Calculated properties

Experiment gives PbS0.5Se0.5 (alloy, Fm-3m) a band gap of 0.33 eV (300 K). We ran GW (G0W0@PBE) on ordered PbS0.5Se0.5 in R-3m and found that its calculated E_gap is 0.82 eV.

When ZnSnO2 in P4mm is calculated with LDA (VWN), the calculated E_gap is 1.43 eV.

When In2GeSiO7 in Cm (+2% biaxial strain in (001), no Poisson relaxation) is calculated with HSE06@PBE, the calculated E_gap is 3.95 eV.

We ran LDA (VWN) on CsCl-type YMg and found that its calculated E_gap is 0.00 eV.